Calculated properties

Within r2SCAN+rVV10, the (011) facet of RbCdCl$_{3}$ in No. 62 is found to have a surface energy of 0.39 J/m².
Ni$_{4}$Hg$_{2}$Ga$_{3}$ in No. 139 was studied in r2SCAN, where its volume equals 13.8 Å³ per atom.
As measured, TaC (phase not stated) has a mean surface energy of 1.29 J/m² (1373 K). The (10-11) surface of TaC in P63/mmc was studied in r2SCAN, where its surface energy equals 2.61 J/m².
Within HSE06, ordered In$_{0.5}$Ga$_{0.5}$Te in No. 8 is found to have a theoretical least direct gap of 1.64 eV and a theoretical band gap with spin-orbit coupling of 1.55 eV.
Within a hybrid's calculation of manganese's light (HSE06 ΔSCF on r2SCAN+U's structure, scaled to measurement), Mg5Cd3Hf4O16 in C2 is found to have an energy of Mn²⁺'s emission of 2.44 eV.
BaLa$_{2}$O$_{4}$ in No. 63 was studied in HSE06, where its theoretical band gap equals 4.00 eV.
Within RPBE, the (001) surface of Zr8Ge8Sb2AsTe5 in Pmm2 is found to have an adsorption energy of H by RPBE of 0.66 eV, an adsorption energy of OH by RPBE of 0.83 eV and an adsorption energy of H less that of OH by RPBE of -0.17 eV.
Mo$_{9}$Se$_{11}$ in No. 176 was studied in r2SCAN, where its formation energy equals -0.57 eV per atom.
Within r2SCAN+rVV10, KNaAg$_{4}$V$_{2}$O$_{8}$ in No. 2 is found to have a net magnetic moment of 0.00 μB per atom.
CoNi3Ge4 in Pm was studied in r2SCAN, where its bulk modulus equals 147 GPa.
Experimentally, MnO2 (β, P42/mnm) has an electron affinity of 5.29 eV (pyrolytic, high vacuum after heat treatment). The (001) facet of R-MnO$_{2}$ was studied in HSE06, as a correction to r2SCAN+rVV10, where its ionisation energy by HSE06 equals 9.06 eV and its electron affinity by HSE06 at the most stable face equals 5.97 eV.
Within r2SCAN, Fe6Co3Pd in P4/mmm is found to have a bulk modulus of 185 GPa.